Compound & Space group & Functional & Remark & Result & experimental value \\
\hline
monoclinic CdFe$_{2}$F$_{6}$ & C2/c, No. 15 & r2SCAN meta-GGA & - & highest magnetic moment on any atom 3.55 Bohr magnetons; volume magnetization μ$_{0M}$ 0.00 T; energy of the lowest non-ferromagnetic order relative to the ferromagnetic state -13 meV per magnetic atom & - \\
triclinic RbCoTe$_{2}$ & P-1, No. 2 & r²SCAN+rVV10 & - & highest magnetic moment on any atom 2.17 Bohr magnetons; volume magnetization μ$_{0M}$ 0.00 T; energy of the lowest non-ferromagnetic order relative to the ferromagnetic state -158 meV per magnetic atom & - \\
MnWO4 & Cc & r²SCAN+U & - & highest magnetic moment on any atom 4.07 Bohr magnetons; volume magnetization μ$_{0M}$ 0.00 T; energy of the lowest non-ferromagnetic order relative to the ferromagnetic state -12.6 meV per magnetic atom & MnWO4 (P2/c): ordered moment = 4.6 μB (for Mn, at a low temperature, by neutron powder diffraction, on a polycrystal) \\
hexagonal AgVCl$_{3}$ & P6$_{3}$/mmc, No. 194 & r²SCAN+U+rVV10 & - & highest magnetic moment on any atom 2.38 Bohr magnetons; volume magnetization μ$_{0M}$ 0.00 T; energy of the lowest non-ferromagnetic order relative to the ferromagnetic state -134 meV per magnetic atom & - \\
cubic Cs$_{2}$TaCl$_{6}$ & Fm-3m, No. 225 & DFT (PBE) & - & highest magnetic moment on any atom 0.54 Bohr magnetons; volume magnetization μ$_{0M}$ 0.04 T; spin polarization ratio at the Fermi energy (absolute value) 100 %; energy of the lowest non-ferromagnetic order relative to the ferromagnetic state 15 meV per magnetic atom & - \\
tetragonal Ni$_{7}$Pd & P4/mmm, No. 123 & r2SCAN meta-GGA & - & highest magnetic moment on any atom 0.83 Bohr magnetons; volume magnetization μ$_{0M}$ 0.72 T; spin polarization ratio at the Fermi energy (absolute value) 77 %; energy of the lowest non-ferromagnetic order relative to the ferromagnetic state 132 meV per magnetic atom & - \\
tetragonal FeCrO$_{4}$ & I4$_{1}$md, No. 109 & r²SCAN+U & the magnetic order is undecided & highest magnetic moment on any atom 3.63 Bohr magnetons; volume magnetization μ$_{0M}$ 1.21 T; spin polarization ratio at the Fermi energy (absolute value) 100 %; energy of the lowest non-ferromagnetic order relative to the ferromagnetic state 2 meV per magnetic atom & - \\
tetragonal Ba$_{2}$HoWO$_{6}$ & I4/mmm, No. 139 & r²SCAN+U & 4f moments left out & highest magnetic moment on any atom 0.41 Bohr magnetons; volume magnetization μ$_{0M}$ 0.00 T; energy of the lowest non-ferromagnetic order relative to the ferromagnetic state -28 meV per magnetic atom & - \\
tetragonal CsMnTe$_{2}$ & I-42d, No. 122 & DFT (PBE) & - & highest magnetic moment on any atom 3.69 Bohr magnetons; volume magnetization μ$_{0M}$ 0.00 T; energy of the lowest non-ferromagnetic order relative to the ferromagnetic state -5 meV per magnetic atom & - \\
NiAs-type MnAs & - & r2SCAN meta-GGA & - & highest magnetic moment on any atom 3.73 Bohr magnetons; volume magnetization μ$_{0M}$ 1.23 T; spin polarization ratio at the Fermi energy (absolute value) 7 %; energy of the lowest non-ferromagnetic order relative to the ferromagnetic state 58 meV per magnetic atom & ordered moment = 3.4 μB (NiAs type, for Mn), saturation magnetisation = 0.842 T (hexagonal) \\
trigonal Sc$_{3}$Cr$_{2}$O$_{3}$Cl$_{9}$ & P-3, No. 147 & r²SCAN+rVV10 & the magnetic order is undecided & highest magnetic moment on any atom 2.71 Bohr magnetons; volume magnetization μ$_{0M}$ 0.21 T; energy of the lowest non-ferromagnetic order relative to the ferromagnetic state 0.0 meV per magnetic atom & - \\
rhombohedral GdRh$_{3}$Te$_{6}$ & R-3, No. 148 & r²SCAN+rVV10 & - & highest magnetic moment on any atom 7.02 Bohr magnetons & - \\